DFT results

When MoCo₂B₄ (Immm, orthorhombic) (+3% biaxial strain in the (010) plane) is calculated with GGA-PBEsol, the volume is 8.4 Å3/atom. In the lab, unstrained MoCo2B4 (Immm) shows a volume of 8.34 Å³/atom (diffraction).
We ran GGA-PBEsol on Sr₂ScBiO₆ (P4/mmm, tetragonal) and found that its volume is 14.0 Å3/atom.
We ran GGA-PBE on MgAl (P4/mmm, tetragonal) and found that its volume is 19.2 Å3/atom.
We ran GGA-PBE on NbAs₂ (I4/mmm, tetragonal) and found that its volume is 16.9 Å3/atom. In experiments on NbAs2 (C2/m), the volume is 18.01 Å³/atom (295 K, diffraction).